First-principles data

1. monoclinic Ba2 Bi1 O6 Ta1 in C2/m: hybrid DFT (HSE06) calculated minimum vertical band gap 3.592 eV; vs expt.: Ba2 Bi1 O6 Ta1 (R-3): band gap 3.2 eV (film, 40 nm, optical absorption)
2. Br1 F1 Pb1, 2D sheet, on the lattice of PbFI: DFT (r2SCAN) calculated minimum vertical band gap 3.816 eV
3. LaCu2BiO2Te2 in Cmm2: DFT-PBEsol calculated minimum vertical band gap 0.630 eV
4. triclinic C$_{10}$H$_{10}$O$_{4}$Te$_{2}$ in P$\bar{1}$: rVV10 calculated minimum vertical band gap 2.437 eV
5. NaN3 in C2/m: DFT (r2SCAN) calculated minimum vertical band gap 4.901 eV
6. tetragonal In3 Ru1 in P4$_{2}$/mnm, +3% biaxial strain in the (110) plane, other dimensions held: hybrid DFT (HSE06) calculated minimum vertical band gap 0.937 eV, mean biaxial stress (tension positive) 5.765 GPa
7. monoclinic Ge1 Se2 Sn1 in Pm, -0.75% uniaxial strain along [010]: SCAN calculated minimum vertical band gap 1.001 eV
8. C14H12N2O4 in P-1: HSE06+D3(BJ) calculated minimum vertical band gap 4.045 eV
9. orthorhombic Mg1 N1 O1 Sc1 in Pbcm, at 3 GPa: DD-r²SCANH calculated minimum vertical band gap 3.361 eV
10. orthorhombic Au2 Ge1 O4 Pb1 in I222: SCAN0 calculated minimum vertical band gap 3.035 eV
11. hexagonal lanthana in P$\bar{3}$m1, +1.8% shear strain between [11-20] and [1-100]: MN12-L calculated minimum vertical band gap 4.034 eV; vs expt.: La2O3 (C-form, Ia-3): optical gap 5.6 eV (film, onset of strong absorption, UV absorption edge)
12. InAlB2N4 in I-42m: B1WC calculated minimum vertical band gap 4.132 eV
13. tetragonal Ge1 O3 Ti1 in P4mm, at 12 GPa: hybrid DFT (HSE06) calculated minimum vertical band gap 3.618 eV, hole effective mass (harmonic mean over directions) 0.521 m0
14. monoclinic C$_{6}$H$_{6}$F$_{8}$O$_{6}$ in C2/c, at 1 GPa: HSE06+D3(BJ) calculated minimum vertical band gap 6.641 eV
15. trigonal Cd2 S2 Te1 Zn1 in P3m1, -0.75% uniaxial strain along [1-100]: hybrid DFT (HSE06) calculated minimum vertical band gap 0.491 eV
16. monoclinic Al1 Br1 H2 in C2/m: HSE06+D3 calculated minimum vertical band gap 5.652 eV
17. trigonal Bi1 Br6 Cs1 Sr1 in P$\bar{3}$1c, on the lattice of CsCaBiBr6: hybrid DFT (HSE06) calculated minimum vertical band gap 4.673 eV, hole effective mass (harmonic mean over directions) 5.068 m0
18. tetragonal Cr2 O8 Pb1 Sr1 in I$\bar{4}$m2: CAM-B3LYP+SOC calculated minimum vertical band gap 6.991 eV, Voigt–Reuss–Hill shear modulus 18.89 GPa, Hill-averaged Young's modulus 51.60 GPa, C11 107.1 GPa, C12 18.70 GPa, C13 44.70 GPa
19. triclinic C$_{9}$H$_{7}$P$_{3}$ in P$\bar{1}$, -1% biaxial strain in the (001) plane: DD-RSH-CAM calculated minimum vertical band gap 2.738 eV
20. monoclinic K2 Se1 Sn1 Te1 in P2$_{1}$/m, +0.75% uniaxial strain along [010]: hybrid DFT (HSE06) calculated minimum vertical band gap 1.536 eV, elastic strain energy 0.138 meV per atom, tension-positive uniaxial stress 0.231 GPa
21. tetragonal Ge2 S8 Si1 Sn1 in P$\bar{4}$: PBE0-1/3 calculated minimum vertical band gap 4.766 eV, median ħω of optical transitions 8.083 eV
22. orthorhombic C$_{5}$H$_{3}$I$_{2}$N in Fmm2, at 2 GPa: HSE06+D3 calculated minimum vertical band gap 4.275 eV, hole effective mass (harmonic mean over directions) 0.808 m0
23. trigonal Pt1 S3 Se3 Sn2 in P3m1, +1.6% biaxial strain in the (0001) plane: SCAN0 calculated minimum vertical band gap 2.708 eV
24. tetragonal Ge1 O4 Sn1 in I$\bar{4}$m2: evGW0@r²SCAN calculated minimum vertical band gap 4.591 eV